First-principles data

tetragonal Pb$_{2}$TiSnO$_{6}$ in I4mm, #107, ε$_{biax}$ = +0.5% in the (001) plane by PBE → strain component in the direction normal to (001) -0.978 %
monoclinic GeCSi$_{10}$ in Cm, #8 by LDA → computed E$_{g}$ 0.00 eV
trigonal ZrSi$_{4}$C$_{3}$Ge$_{2}$ in P3m1, #156 by GFN1-xTB (tight binding) → volume 15.7 Å³/atom
orthorhombic Ca$_{3}$Ga$_{8}$ in Immm, #71 by r2SCAN → volume 21.2 Å³/atom
hexagonal AlBNSb in P-6m2, #187 by r2SCAN+D3(BJ)-ATM (remark: doubtful: it relaxed to a cell whose proportions differ from the given one's by over 8%) → volume 17.3 Å³/atom
hexagonal CdZn$_{2}$O$_{3}$ in P6$_{3}$mc, #186, +0.8% uniaxial strain parallel to [0001] by PET-OMAD-S (machine-learned potential) → lowest q = 0 optical phonon frequency ν$_{opt}$ (minus sign if imaginary) 29.74 cm⁻¹
Sn2GeSi3N8 in Pm, -2.4% uniaxial strain along [001] by r2SCAN → volume 12.2 Å³/atom
Sn$_{3}$Se$_{5}$S, isolated sheet by revTPSS → direction-averaged hole mass m$_{h}$ (harmonic mean) 0.408 m0
rutile vanadium(IV) oxide in P4$_{2}$/mnm, #136 by AM05 → volume 9.7 Å³/atom; vs measured: volume 9.77 Å³/atom (diffraction)
trigonal AlBP$_{2}$ in P-3m1, #164 by PBE+D3(BJ) → volume 15.0 Å³/atom
rhombohedral B$_{2}$NP in R3m, #160 by PBEsol → volume 8.7 Å³/atom
SnSSe, sheet by r2SCAN+D3(BJ) → average electron effective mass 0.34 m0
trigonal CdZn$_{3}$S$_{3}$Se in P3m1, #156, ε$_{biax}$ = +4.5% in the (0001) plane by vdW-DF → volume 25.8 Å³/atom
trigonal HfMoS$_{3}$Te in P3m1, #156 by PBE+D3(BJ) → formation energy per atom -0.94 eV per atom
VSSe, sheet, +1% biaxial strain in its plane by PBE (remark: doubtful) → valence band maximum below the vacuum level 5.83 eV
hexagonal NbSnMo$_{2}$S$_{8}$ in P-6m2, #187 by rVV10 (remark: without LO-TO splitting) → maximum zone-center phonon frequency (no LO-TO splitting) 412 cm⁻¹